Calculated properties

At the PET-OMAD-S (machine-learned potential) level, SrZrO₃ (Pnma) (+1.2% uniaxial strain parallel to [100]) shows a volume of 13.7 Å³/atom. In experiments on unstrained SrZrO3 (Pnma), the volume is 13.79 Å³/atom (diffraction).
According to optB88-vdW, In4PSb3 (I222) has a density of states within about 0.2 eV of the Fermi level of 0.396 states/eV per atom.